[DFT-HSE06] CsNaTlSb [R3m] (remark: doubtful): electron effective mass = 0.29 m_e
[DFT-r2SCAN] monoclinic Cd₅ZnS₃Te₃ [Cm, monoclinic], Ga_Cd (site 2 of 5), 1 in 15 (remark: doubtful): substitution energy = 1.2 eV
[HISS] (11-20) rhombohedral Zr₂TaMoC₄ surface [R3m, rhombohedral], 6.4 Å film (remark: doubtful: it includes the strain energy of another functional's geometry): surface energy = 3.3 J/m2
[DFT-PBEsol] orthorhombic PtAg₂Cu₃ [Pmmm, orthorhombic]: elastic Debye temperature = 267.6 K
[DFT (LDA)] Sr4ZnIn3 [P4/mmm], (110) surface, 11.1 Å film (remark: doubtful: it includes the strain energy of another functional's geometry): surface energy = 0.7 J/m2
[DFT-r2SCAN] stannite-type Cu₂CdSnSe₄, C_Se, 1 in 16: substitution energy = 4.2 eV
[DFT-HSE06] Li2BrI [Cm], Cl substituting for Br (site 1 of 2), 1 in 12: calculated widest gap near the Fermi level = 5.262 eV, calculated gap between filled and empty levels = 5.262 eV
[DFT (LDA)] rhombohedral Rb₂KCu₃As₂ [R-3m, rhombohedral], Rbᵢ×, 32-atom cell, from the pure elements (remark: doubtful: it includes the strain energy of another functional's geometry): formation energy = 1.3 eV
[r2SCAN+rVV10] (100) tetragonal BeAg₂SnSe₄ surface [I-4, tetragonal], 8.8 Å film: electron affinity = 3.9 eV
[DFT-HSE06] (10-11) rhombohedral In₈GaSn₆ surface [R-3, rhombohedral], 13.6 Å film: work function = 4.0 eV
[r2SCAN+SOC] Hf2Ge [I4/mcm], Re substituting for Hf, 1 in 16: density of states within about 0.4 eV of the Fermi level = 0.412 states/eV per atom
[DFT-HSE06] monoclinic La₆PAs₅ [C2/m, monoclinic] (remark: doubtful: it includes the strain energy of another functional's geometry): formation energy = -1.8 eV/atom
[MACE-MPA-0+D3(BJ) (machine-learned potential)] monoclinic Cs₂SrZn₂Se₄ [C2/m, monoclinic]: shear modulus (Hill average) = 16.02 GPa, Young's modulus (Hill average) = 40.17 GPa, Poisson's ratio (Hill average) = 0.254, longitudinal speed of sound in a polycrystal = 3.171 km/s, transverse speed of sound in a polycrystal = 1.821 km/s, elastic Debye temperature = 192.6 K
[HISS+SOC] B4PAs2Sb [R3m], (11-20) surface, 5.1 Å film (remark: doubtful: it includes the strain energy of another functional's geometry): surface energy = 1.6 J/m2
[DFT-HSE06] orthorhombic MgZn₂O₃ [Pmn2₁, orthorhombic]: calculated widest gap near the Fermi level = 2.976 eV, calculated gap between filled and empty levels = 2.976 eV [experimental value: MgZn2O3 (alloy, P63mc): band gap 3.99 eV (film, optical transmission)]
[HISS] rhombohedral Hf₃Cr₂C₂N₃ [R3m, rhombohedral], P_N (site 1 of 3), 1 in 12: largest spin moment on one atom = 2.708 μB
[DFT-PBEsol] (110) monoclinic RbHgF₂Br surface [P2₁/m, monoclinic], 11.7 Å film: electron affinity = 4.3 eV
[r2SCAN+D3(BJ)] trigonal SnP₂O₆F₂ [P-3, trigonal]: lattice constant a = 5.028 Å, lattice constant c = 6.606 Å
[DFT (LDA)] monoclinic NaMg₁₅C₂₄ [Cm, monoclinic] (remark: doubtful: the moment doesn't fit the electron count, so bands are partly filled on this k-mesh): largest spin moment on one atom = 0.101 μB
[PET-OMAD-S (machine-learned potential)] TlIn7Te4 [Cm]: shear modulus (Hill average) = 10.45 GPa, Young's modulus (Hill average) = 27.98 GPa, highest zone-centre vibration of the computed cell = 121.5 cm⁻¹, energy of mixing from In2Te and Tl2Te in the P63/mmc structure = 2.114 meV/atom, Poisson's ratio (Hill average) = 0.339, longitudinal speed of sound in a polycrystal = 2.496 km/s
[EAM (force field)] TiAuAl [P-6m2] (remark: doubtful: it relaxed to a cell whose proportions differ from the given one's by over 8%; without LO-TO splitting): highest zone-center phonon = 243 cm-1
[DFT-r2SCAN] tetragonal Ca₂AgZn₃Sn₄ [P-4m2, tetragonal], V_Sn× (site 1 of 3), 30-atom cell (remark: doubtful: a label or description may not fit the structure that was computed): mean outward shift of the defect site's first shell of neighbours = -0.815 Å
[DFT-HSE06] (101) tetragonal La₅In₃ surface [I4/mcm, tetragonal], 11.0 Å film (remark: doubtful: it includes the strain energy of another functional's geometry): surface energy = 0.8 J/m2
[DFT-r2SCAN] hexagonal Hf₃Ti₂Ge₃ [P6₃/mcm, hexagonal], Sn_Ge, 1 in 12: density of states within about 0.4 eV of the Fermi level = 0.526 states/eV per atom